Simulation summary

Calculations on NaLiAuF6 (space group P-31c) with DFT (PBEsol) yield a volume of 13.4 Å³/atom. Calculations on ZrIn3 (space group I4/mmm) with DFT (PBEsol) yield a volume of 21.8 Å³/atom. With DFT (PBEsol), we obtain for Cr4Cu2CN (space group Pmm2) a volume of 10.1 Å³/atom. With DFT (PBEsol), we obtain for SrPtGa2Sn (space group I4mm) (P = 10 GPa) a volume of 19.9 Å³/atom. Calculations on ScI3 (space group P63/m) with hybrid DFT (HSE06) (remark: doubtful: it relaxed to a cell whose proportions differ from the given one's by over 8%) yield a volume of 50.9 Å³/atom. With DFT (PBEsol), we obtain for MgScInSiO6 (space group R3) a volume of 10.2 Å³/atom. Calculations on SnC9Si2 (space group P-4m2) ([110] axis strained uniaxially by +3.6%) with DFT (r2SCAN) yield a volume of 8.8 Å³/atom. With hybrid DFT (HSE06), we obtain for PdIn2Br4Cl2 (space group I4/mmm) ([001] axis strained uniaxially by -1%) a volume of 29.7 Å³/atom. With DFT (PBEsol), we obtain for Sc8Ru2ZnHg (space group I4/mmm) a volume of 20.1 Å³/atom. Calculations on KScRu2O6 (space group P4/mmm) (P = 12 GPa) with vdW-DF-cx yield a volume of 10.9 Å³/atom. With DFT (r2SCAN), we obtain for LuFeSi (space group I4/mmm) (remark: doubtful: it relaxed to a cell whose proportions differ from the given one's by over 8%) a volume of 17.1 Å³/atom. With rVV10, we obtain for AtBr2Cl (space group Cmc21) (remark: doubtful: it relaxed to a cell whose proportions differ from the given one's by over 8%) a volume of 33.6 Å³/atom. Calculations on CN2OSe2 (space group P212121) (at 4 GPa) with r2SCAN+D3(BJ) yield a volume of 15.2 Å³/atom. With EAM (force field), we obtain for Pt2Ag5Au5 (space group Pmmm) ([010] axis strained uniaxially by -1%) a volume of 16.3 Å³/atom. Experiment gives C8H5ClN4 (P-1) at ambient pressure a volume of 11.48 Å³/atom (187 K, diffraction). With rVV10, we obtain for C8H5ClN4 (space group P-1) (P = 1.5 GPa) a volume of 9.9 Å³/atom. Calculations on Be2Cd3SSe4 (space group I-4m2) (-1.5% biaxial strain in the (001) plane) with PET-OMat-S+D3(BJ) (machine-learned potential) yield a volume of 22.3 Å³/atom. Calculations on Cd2Al2Se3Te2 (space group P-3m1) (+1.5% biaxial strain in the (0001) plane) with PET-MAD-S 1.6+D3(BJ) (machine-learned potential) yield a volume of 27.5 Å³/atom. Calculations on MgHfN2 (space group P3m1) with vdW-DF-C09 yield a volume of 12.5 Å³/atom. With rev-vdW-DF2, we obtain for Sc3TeS2 (space group P-3m1) a volume of 22.2 Å³/atom. Calculations on CsZn2I5 (space group C2) with DFT (PBEsol) yield a volume of 40.1 Å³/atom. Calculations on Hg3Zn5S6Te2 (space group P3m1) ([0001] axis strained uniaxially by -1%) with DFT (r2SCAN) yield a volume of 24.0 Å³/atom. Calculations on Bi4Sb2Se9 (space group Cm) with r2SCAN+D3(BJ) yield a volume of 28.4 Å³/atom. Calculations on CoCu3Al6 (space group P3m1) with MACE-MPA-0 (machine-learned potential) yield a volume of 14.4 Å³/atom. Calculations on NiAu2InBi (space group P3m1) with r2SCAN+rVV10 yield a volume of 22.3 Å³/atom. Calculations on Ge3Sn8C (space group P3m1) ((0001) plane strained biaxially by +1.5%) with DFT (PBEsol) yield a volume of 29.1 Å³/atom. Calculations on Sr2CaNAs (space group P4/mmm) with DFT-LDA yield a volume of 23.3 Å³/atom. Calculations on Ba2PbTe3 (space group P-3m1) ((0001) plane strained biaxially by +2%) with DFT (r2SCAN) yield a volume of 41.7 Å³/atom. In the lab, unstrained Bi2Se3 (Pnma) shows a volume of 28.11 Å³/atom (diffraction). Calculations on guanajuatite (bismuth triselenide) ((001) plane strained biaxially by -1.5%) with DFT (r2SCAN) yield a volume of 29.1 Å³/atom. With MACE-MPA-0 (machine-learned potential), we obtain for NiCu8In5 (space group Amm2) a volume of 15.6 Å³/atom. Experiment gives unstrained MoAs2 (C2) a volume of 16.77 Å³/atom (diffraction). With DFT (r2SCAN), we obtain for molybdenum diarsenide (MoAs2) (space group Cmc21) ((001) plane strained biaxially by -2%) a volume of 16.7 Å³/atom. Calculations on K2SnSeTe (space group P21/m) with DFT (PBEsol) yield a volume of 38.0 Å³/atom. Calculations on Co3CuAl6 (space group P3m1) with DFT (r2SCAN) yield a volume of 13.6 Å³/atom.